Compound; Symmetry; Theory; Volume [Å³ per atom]; expt.
CdSb2O4; C2/m; r2SCAN+rVV10; 15.9; -
monoclinic Rh2MgY2; C2/c; DFT (r2SCAN); 21.0; -
monoclinic ordered Rb0.4Na0.6H; C2/m; DFT (r2SCAN); 18.8; -
trigonal InV8Nb3; P3m1; DFT (r2SCAN); 15.2; -
LaPtCuSn2; I-4m2; DFT (r2SCAN); 22.6; -
monoclinic NpNa2I8; C2/m; r2SCAN+rVV10; 43.2; -
monoclinic PaYS4; C2/m; r2SCAN+rVV10; 26.9; -
tetragonal Mg5Sr2As3N2; I4/mmm; DFT (r2SCAN); 18.8; -
DyH2; Fm-3m; DFT (r2SCAN); 11.6; volume 11.72 Å³/atom (diffraction)
Sr2CuPtO6; P21/c; DFT (r2SCAN); 12.1; -
orthorhombic Li7Ge2; Cmmm; DFT (r2SCAN); 15.0; -
triclinic Zn2HgCs2H6; P-1; DFT (r2SCAN); 22.1; -
tetragonal Na2RbPSe4; P-421c; r2SCAN+rVV10; 26.8; -
orthorhombic ZnRbO; Immm; r2SCAN+rVV10; 24.4; -
orthorhombic YbB2O4; Pbcn; DFT (r2SCAN); 11.2; -
V2MoAl; Ama2; DFT (r2SCAN); 14.2; -
cubic W3Ti; Fm-3m; DFT (r2SCAN); 15.8; -
tetragonal PtIr4Sc5; P4/mmm; DFT (r2SCAN); 16.8; -
tetragonal Ag2BaSe2; I4/mmm; r2SCAN+rVV10; 24.5; -
Ca2Al5; C2/m; DFT (r2SCAN); 21.6; -
monoclinic Ce2Tl3RbS6; C2/m; r2SCAN+rVV10; 28.4; -
triclinic C14H8Cl2; P-1; r2SCAN+rVV10; 10.4; volume 11.11 Å³/atom (293 K, diffraction)
Sr2Ir5B4; Fmmm; DFT (r2SCAN); 14.4; -
monoclinic AuSbS3; P21/c; r2SCAN+rVV10; 26.0; -
Ni3AuN; Cmmm; DFT (r2SCAN); 11.1; -
orthorhombic ordered Ba1.5Sr0.5Ga; Pmc21; DFT (r2SCAN); 39.5; -
tetragonal InHfPd2; P4/mmm; DFT (r2SCAN); 18.1; -
tetragonal Co2Y5Si; I4/mcm; DFT (r2SCAN); 23.6; -
monoclinic K2Rb3IO6; C2/m; DFT (r2SCAN); 18.4; -
monoclinic LaCsSiO4; P21/m; DFT (r2SCAN); 18.7; -
Fe2PdPt4Cu; P4mm; DFT (r2SCAN); 14.1; -
orthorhombic Zn5Au7Y; Imm2; DFT (r2SCAN); 17.0; -